{"compound": "Ba3Al2In4", "space_group": "C2/m", "method": "HISS", "volume [Å³/atom]": 32.2}
{"compound": "ZrFe2Ge", "space_group": "Fm-3m", "method": "LDA", "bulk modulus [GPa]": 226}
{"compound": "Cs2AlGaC4O12", "space_group": "P-1", "method": "r²SCAN", "onset of strong absorption (10 per μm) [eV]": 5.890, "reflectance at 589 nm [%]": 6.408, "refractive index at 589 nm": 1.678, "extinction coefficient at 589 nm": 0.000, "refractive index at 193 nm": 1.996, "extinction coefficient at 193 nm": 0.282}
{"compound": "ScIn2S4", "space_group": "Imma", "system": "+4.5% shear strain between [100] and [001]", "method": "r²SCAN", "mean distance to the nearest neighbour [Å]": 2.569, "shortest distance from S to its first shell of neighbours [Å]": 2.527, "longest distance from S to its first shell of neighbours [Å]": 2.679}
{"compound": "TiVN2", "space_group": "R-3m", "method": "optPBE-vdW", "density of states within about 0.2 eV of the Fermi level [states/eV per atom]": 0.579, "mean Fermi velocity [10⁵ m/s]": 4.399}
{"compound": "Ba6SSe3Te2", "space_group": "C2/m", "method": "WC", "remark": "doubtful: it includes the strain energy of another functional's geometry", "formation energy [eV/atom]": -2.11}
{"compound": "CsZnF3", "space_group": "Pm-3m", "method": "GGA-PBEsol", "elastic Debye temperature [K]": 337.9}
{"compound": "ReFe2Al", "space_group": "F-43m", "system": "at the lattice parameters of MnFe2Al", "method": "r²SCAN", "elastic constant C12 [GPa]": 194.2, "elastic constant C44 [GPa]": 134.0, "largest spin moment on one atom [μB]": 2.481, "Poisson's ratio (Hill average)": 0.347}
{"compound": "Zr3SiO8", "space_group": "I-42m", "method": "HSE", "electron effective mass [m_e]": 1.38}
{"compound": "Zn3SSe2", "space_group": "P3m1", "method": "HSE12", "theoretical band gap [eV]": 2.85}
{"compound": "rhombohedral S", "space_group": "R-3", "method": "G0W0+BSE", "binding energy of the lowest direct exciton [eV]": 1.055, "energy of the lowest bright exciton [eV]": 3.465, "reflectance at 589 nm [%]": 14.83, "refractive index at 589 nm": 2.252, "experimental value": "S (Fddd): refractive index 2.038 (native sulphur)"}
{"compound": "Co2NiPd", "space_group": "P4/nmm", "method": "PBEsol+DMFT", "largest lasting moment of a d shell in the paramagnet [μB]": 1.525, "largest instantaneous moment of a d shell [μB]": 1.846, "mass enhancement of the quasiparticles": 3.590}
{"compound": "Zn2PN3", "space_group": "Cmc2_1", "system": "ε_[100] = -2.4%, uniaxial", "method": "DD-r2SCANH", "theoretical band gap [eV]": 4.67, "experimental value": "unstrained Zn2PN3 (Cmc21): band gap 3.7 eV (powder, diffuse reflectance)"}
{"compound": "YAsO4", "space_group": "P21/c", "method": "r²SCAN", "bulk modulus [GPa]": 178, "experimental value": "YAsO4 (zircon, I41/amd): bulk modulus 142 GPa (powder, 300 K, high-pressure XRD)"}
{"compound": "Cd3Be3S2Se4", "space_group": "P3m1", "method": "GGA-PBEsol", "formation energy [eV/atom]": -0.60}
{"compound": "CrRuP", "space_group": "Pnma", "method": "SevenNet-l3i5 (machine-learned potential)", "volume [Å³/atom]": 13.1}
{"compound": "MnFe2Si", "space_group": "P4/mmm", "system": "two-up, one-down spin sequence", "method": "GGA-PBEsol", "magnetic moment [μB/atom]": 0.32, "experimental value": "MnFe2Si (Fm-3m): saturation moment per atom 0.625 μB (isothermal magnetization at 100 K)"}
{"compound": "VS2", "space_group": "P6_3/mmc", "method": "rev-vdW-DF2", "density of states within about 0.4 eV of the Fermi level [states/eV per atom]": 0.680}
{"compound": "C7H6Cl4N2O2", "space_group": "Cc", "system": "pressure: 4 GPa", "method": "rVV10", "volume [Å³/atom]": 11.0, "experimental value": "C7H6Cl4N2O2 (Cc) at ambient pressure: volume 13.28 Å³/atom (295 K, diffraction)"}
{"compound": "Ti3Ru2Ir", "space_group": "I4/mmm", "method": "optPBE-vdW", "density of states within about 0.4 eV of the Fermi level [states/eV per atom]": 0.986}
{"compound": "Cu4Fe3Ni", "space_group": "P-4m2", "method": "HSE", "volume [Å³/atom]": 12.3}
{"compound": "Be3Zn3S4Te2", "space_group": "P3m1", "method": "GGA-PBEsol", "static dielectric constant": 9.0}
{"compound": "Ag3NbS3Te", "space_group": "R3m", "method": "rSCAN", "remark": "doubtful: it includes the strain energy of another functional's geometry", "formation energy [eV/atom]": -0.52}
{"compound": "NaCl3", "space_group": "R-3m", "system": "ε_[1-100] = +0.5%, uniaxial", "method": "r²SCAN", "remark": "doubtful: the cells may differ in a second way, such as a distortion that only some of them made, so their differences needn't come from the stated change", "hole mass (harmonic mean over directions) [m_e]": 2.416, "energy relative to the unstrained cell [meV/atom]": -0.519, "uniaxial stress, positive in tension [GPa]": 0.222}
{"compound": "Eu2SnSeTe2", "space_group": "Immm", "method": "PET-OMat-S (machine-learned potential)", "volume [Å³/atom]": 33.0}
{"compound": "Ti2MnPt2CuMg2", "space_group": "P-4m2", "method": "r²SCAN", "bulk modulus [GPa]": 155}
{"compound": "Cd3Hg5O8", "space_group": "P1", "system": "at 6 GPa", "method": "GW (G0W0 from r2SCAN)", "theoretical band gap [eV]": 1.45}
{"compound": "YHfPt6", "space_group": "Cmmm", "system": "ordered variant in Cmmm", "method": "GGA-PBEsol", "volume [Å³/atom]": 16.2}
{"compound": "W2Ir3Co3", "space_group": "P-6m2", "system": "(11-20) plane strained biaxially by +1.5%", "method": "mBEEF", "magnetic moment [μB/atom]": 0.47}
{"compound": "MnCo2Al", "space_group": "Fm-3m", "method": "HSE12", "theoretical band gap [eV]": 0.00}
{"compound": "TiTa15", "space_group": "Pm-3m", "method": "HSE", "formation energy [eV/atom]": 0.01}
{"compound": "Mn6C2O", "space_group": "Cmmm", "method": "GGA-PBEsol", "formation energy [eV/atom]": -0.22}